First-principles data

Compound; Space group; Case; Theory; Result; measured
ReNbTi2; Fm-3m; -; DFT (r2SCAN); net spin moment 0.00 Bohr magnetons per atom; -
In2Zn15P12; F222; -; DFT (r2SCAN); high-frequency dielectric constant ε_∞ (r2SCAN) 11.65; -
Cd2AsP; P212121; temperature: 300; r2SCAN+rVV10; r2SCAN BTE lattice thermal conductivity along c at 300 K 1.82 W/mK; -
Cd2MgRbCsTe4; P212121; -; r2SCAN+rVV10; "ρ 4.44 g/cc; energy above the lowest-energy combination of other phases 69 meV atom⁻¹; cohesive energy 2.69 eV per atom"; -
Al2NiGeO6; R3; temperature: 300; Boltzmann equation in PET-OMat, on a structure that the potential relaxed and DFT didn't; "relative coherence contribution to the lattice thermal conductivity at 300 K (BTE, machine-learned potential) 2.75 %; Γ_4ph/Γ_total of heat-carrying modes (300 K, BTE, ML potential) 2.3 %; mean free path above which phonons carry half of the heat at 300 K (Boltzmann transport, machine-learned potential) 56.8 nm; MLIP lattice thermal conductivity in the a direction at 300 K from the phonon BTE 13.89 W/mK; lattice thermal conductivity along the b axis at 300 K from the Boltzmann transport equation with a machine-learning potential 13.89 W/mK; c-axis phonon thermal conductivity κ_ph at T = 300 K (Boltzmann transport equation, MLFF) 16.78 W/mK"; -
AlSi3C3N; P3m1; no spin; DFT (r2SCAN); cell volume per atom 10.4 Å^3/atom; -
Mo7Sc2C9; P-6m2; spin-orbit: if heavy; DFT (r2SCAN); "r2SCAN electron-phonon resistivity at 300 K in the lowest-resistivity direction, including any SOC correction 32.86 μΩ cm; ρ_max/ρ_min over directions (r2SCAN, SOC-corrected where applicable) 6.44; Ziman resistivity ρ_e-ph at T = 77 K (r²SCAN plus SOC correction, if any) 2.64 μΩ cm; phonon-limited temperature coefficient of resistivity α (300 K) 0.497 % per K; r2SCAN Drude scattering time τ of electrons at 300 K, including any SOC correction 9.6 fs; r2SCAN plasma energy including any spin-orbit correction 3.34 eV"; -
PtSrH4; C2/c; -; r2SCAN+rVV10; "G 22 GPa; tensile modulus 56 GPa"; -
Pt2PbS3; P41212; temperature: 300; Boltzmann equation in r2SCAN; "lattice thermal conductivity (κ_xx + κ_yy + κ_zz)/3 at 300 K (r2SCAN, BTE) 2.47 W/mK; lowest directional κ_L at 300 K (r2SCAN, phonon BTE) 1.79 W/mK; lattice thermal conductivity anisotropy ratio κ_max/κ_min at 300 K (BTE, r2SCAN) 1.57; average frequency-normalised phonon broadening at 300 K at the r2SCAN level 1.0 %"; -
BeSiS3; P-42m; -; DFT (r2SCAN); cell volume per atom 19.0 Å^3/atom; -
InBiO3; R3c; -; DFT (r2SCAN); "ρ 8.52 g/cc; energy above the lowest-energy combination of other phases 31 meV atom⁻¹; cohesive energy 4.18 eV per atom"; -
Y4Sb3Te5; P-4m2; -; r2SCAN+rVV10; net spin moment 0.00 Bohr magnetons per atom; -
TaBeB; I41md; (110) surface; DFT (r2SCAN); work function Φ 4.60 eV; -
Rb4TeO5; P-1; -; hybrid DFT (HSE06); computed smallest direct band-gap energy E_g,dir 3.35 eV; -
InPSe2S2; P-4; -; r2SCAN+rVV10; bulk elastic modulus 25 GPa; -
MoLu2O6; P2/c; -; r2SCAN, Reuss's bound at 300 K; bulk modulus in the Reuss approximation at T = 300 K from the r2SCAN meta-GGA 165.6 GPa; -
SnPbCuRh2Zr2Li; R3m; temperature: 600, bands: hse06, carriers: holes, doping: 19; strained cells' stresses (r2SCAN+rVV10); longitudinal modulus used as AMSET input 200 GPa; -
Sc4HfTiN6; C2; -; DFT (r2SCAN); computed band-gap energy 0.00 eV; -
MnCe3C3 (010) surface; Cmcm; -; DFT (r2SCAN); surface energy γ 1.03 J/m2; -
MgZnS2; P-4m2; temperature: 300, grain: 20; DFT (r2SCAN); "κ_L along the highest-κ direction at 300 K (r2SCAN, BTE) 18.83 W/mK; isotopically pure average lattice thermal conductivity at 300 K (r2SCAN, BTE) 18.51 W/mK; r2SCAN BTE 4ph share of heat-carrying phonon scattering at T = 300 K 9.2 %; phonon MFP at 50% of cumulative κ_L at 300 K from the Boltzmann transport equation with r2SCAN 97.5 nm; lattice thermal conductivity κ_a at 300 K from r2SCAN BTE calculations 18.83 W/mK; lattice thermal conductivity along the b axis at 300 K (BTE, r2SCAN) 18.83 W/mK"; -
HgCN2; P21/c; -; r2SCAN+D4; cell volume per atom 15.3 Å^3/atom; volume = 15.25 Å³/atom (diffraction)
N2O2B3F11; C2; -; r2SCAN+rVV10; "ρ 2.29 g/cc; energy above the lowest-energy combination of other phases -11 meV atom⁻¹; cohesive energy 4.67 eV per atom"; -
Mo2CaO7 (100) surface; P21; -; DFT (r2SCAN); E_vac − E_VBM 7.60 eV; -
BaSnO2; Cc; -; DFT (r2SCAN); "ρ 6.07 g/cc; energy above the lowest-energy combination of other phases 91 meV atom⁻¹; cohesive energy 4.94 eV per atom"; -
Gd5Sc3O12; P-1; -; hybrid DFT (HSE06); "computed smallest direct band-gap energy E_g,dir 5.98 eV; computed E_g^SOC 5.89 eV"; -
ThSnS; P4/nmm; (110) surface; r2SCAN+rVV10; work function Φ 3.34 eV; -
CrGeO4; Cmmm; -; DFT (r2SCAN); net spin moment 0.33 Bohr magnetons per atom; -
WO3; P31m; -; DFT (r2SCAN); bulk elastic modulus 133 GPa; WO3 (P21/c): bulk modulus = 27 GPa
Ac2S3; R-3c; -; DFT (r2SCAN); enthalpy of formation -2.47 eV per atom; -
Be3As2; Ia-3; temperature: 900, bands: hse06, carriers: holes, doping: 19; AMSET without the carriers' screening of phonons (r2SCAN's bands fitted to HSE06's, with spin-orbit coupling); "μ_p at 900 K from AMSET 45 cm²/Vs; hole mobility μ_h at 900 K along the second-highest-mobility axis (AMSET) 45 cm²/Vs; POP share of the total hole scattering rate at 900 K (pure crystal) 95 %; 1/τ_POP (holes, pure crystal, 900 K) 102.3 per ps; hole mobility at p = 10¹⁹ cm⁻³ and 900 K (AMSET) 40 cm²/Vs; AMSET-predicted p-type electrical conductivity at a carrier density of 10¹⁹ cm⁻³ and T = 900 K 64 S/cm"; -
Mo3Ta2; I4/mmm; spin-orbit: if heavy; the Boltzmann equation for a metal (r2SCAN, scaled by Ziman's formula, with PBEsol's spin-orbit correction); Ziman resistivity ρ_e-ph at T = 77 K (r²SCAN plus SOC correction, if any) 0.75 μΩ cm; -
LuHfZnGa3Al10; P4mm; -; DFT (r2SCAN); ρ(300 K) for 8 nm × 8 nm wire from r2SCAN 20.5 μΩ cm; -